[GW (G0W0 from PBE)] trigonal InAl5As6 [P3m1], +3.6% shear strain between [1-100] and [11-20]: calculated smallest valence-to-conduction band gap at the same k-point = 1.761 eV
[PBE+D2] orthorhombic InOBr [Pmmn]: calculated smallest valence-to-conduction band gap at the same k-point = 2.186 eV
[GLLB-SC] rhombohedral B6Sb [R-3m]: calculated smallest valence-to-conduction band gap at the same k-point = 3.241 eV
[GW (G0W0 from PBE)] zincblende ZnO, -1.5% biaxial strain in the (111) plane: calculated smallest valence-to-conduction band gap at the same k-point = 1.707 eV [experiment: unstrained ZnO (zinc blende, F-43m): band gap 3.27 eV]
[DFT-PBEsol] triclinic TeSe5 [P1], -3% uniaxial strain along [001]: calculated smallest valence-to-conduction band gap at the same k-point = 0.414 eV
[DFT (r2SCAN)] trigonal TiSiO4 [P-3m1], at 6 GPa: calculated smallest valence-to-conduction band gap at the same k-point = 3.811 eV
[DFT-PBE] CdZnF4, sheet: calculated smallest valence-to-conduction band gap at the same k-point = 3.936 eV
[DFT (LDA)] monoclinic MgZnSi2O6 [Cm], +0.5% biaxial strain in the (100) plane: calculated smallest valence-to-conduction band gap at the same k-point = 3.768 eV
[HSE06@PBE] cubic LaAlO3 [Pm-3m]: calculated smallest valence-to-conduction band gap at the same k-point = 5.345 eV [experiment: LaAlO3 (rhombohedral perovskite, R-3c): band gap 5.5 eV (single crystal, 300 K, VUV optical absorption)]
[hybrid DFT (HSE06)] In6P3As2Sb [P1]: calculated smallest valence-to-conduction band gap at the same k-point = 0.467 eV
[GW (G0W0 from LDA)] trigonal InGaP2 [P3m1], +1.6% biaxial strain in the (0001) plane: calculated smallest valence-to-conduction band gap at the same k-point = 0.857 eV [experiment: unstrained InGaP2 (alloy, F-43m): band gap 1.9 eV (295 K)]
[PBE0@PBE] rhombohedral BiAsSe2Te [R3m], on the lattice of BiSbSe2Te: calculated smallest valence-to-conduction band gap at the same k-point = 1.375 eV
[rev-vdW-DF2] WSeTe, sheet: calculated smallest valence-to-conduction band gap at the same k-point = 1.379 eV
[HSE06@PBE] Cd3HgS2Se2 [Pmm2]: calculated smallest valence-to-conduction band gap at the same k-point = 1.076 eV
[HSE06@PBE] SnS2, freestanding sheet, +0.75% biaxial strain in its plane: calculated smallest valence-to-conduction band gap at the same k-point = 2.604 eV
[B3LYP] tetragonal In2GaAlP4 [P-42m]: calculated smallest valence-to-conduction band gap at the same k-point = 2.378 eV
[HSEsol] ZnSnO2 [P4/nmm]: calculated smallest valence-to-conduction band gap at the same k-point = 2.167 eV
[PBE+D3(BJ)] portlandite (CaH2O2), +3% biaxial strain in the (0001) plane: calculated smallest valence-to-conduction band gap at the same k-point = 4.072 eV
[DFT-PBE] orthorhombic Li5PS4Cl2 [Amm2], +1.5% uniaxial strain along [010]: calculated smallest valence-to-conduction band gap at the same k-point = 2.821 eV
[GW (G0W0 from PBE)] monoclinic W4S5Se3 [Pm]: calculated smallest valence-to-conduction band gap at the same k-point = 1.774 eV
[GW (G0W0 from PBE)] GaAlN2 [Pmn21]: calculated smallest valence-to-conduction band gap at the same k-point = 4.096 eV
[hybrid DFT (HSE06)] hexagonal AlGa5N6 [P-6m2]: calculated smallest valence-to-conduction band gap at the same k-point = 2.916 eV
[GW (G0W0 from PBE)] cubic InP [F-43m], +1.6% uniaxial strain along [001]: calculated smallest valence-to-conduction band gap at the same k-point = 1.099 eV [experiment: unstrained InP (zincblende, F-43m): band gap 1.42 eV]
[r2SCAN+D3(BJ)] trigonal GeSi3O8 [P3], -0.5% biaxial strain in the (0001) plane: calculated smallest valence-to-conduction band gap at the same k-point = 5.592 eV
[hybrid DFT (HSE06)] tetragonal YTaO4 [P4/nbm]: calculated smallest valence-to-conduction band gap at the same k-point = 5.870 eV [experiment: YTaO4 (C2/c): band gap 5.0 eV (transmittance)]
[hybrid DFT (HSE06)] HgCl [I4/mmm]: calculated smallest valence-to-conduction band gap at the same k-point = 3.906 eV
[HSEsol] tetragonal Nb2O5 [I4/mmm]: calculated smallest valence-to-conduction band gap at the same k-point = 2.299 eV [experiment: Nb2O5 (orthorhombic, Pbam): band gap 3.5 eV]
[hybrid DFT (HSE06)] WMoTe4, freestanding sheet, -0.8% biaxial strain in its plane: calculated smallest valence-to-conduction band gap at the same k-point = 1.613 eV
[HSE06@PBE] rhombohedral Rb4PtPdF12 [R-3m]: calculated smallest valence-to-conduction band gap at the same k-point = 3.752 eV
[HSEsol] 3C-GaP: calculated smallest valence-to-conduction band gap at the same k-point = 2.805 eV [experiment: smallest direct gap 2.89 eV (zincblende, 0 K)]
[DFT-PBE] Sb4Ga2Se6Te3, sheet, +4% biaxial strain in its plane: calculated smallest valence-to-conduction band gap at the same k-point = 0.922 eV
[HSEsol] rhombohedral NaBiTi2O6 [R3], at 4 GPa: calculated smallest valence-to-conduction band gap at the same k-point = 3.959 eV [experiment: NaBiTi2O6 (alloy, R3c) at ambient pressure: band gap 3.26 eV (diffuse reflectance)]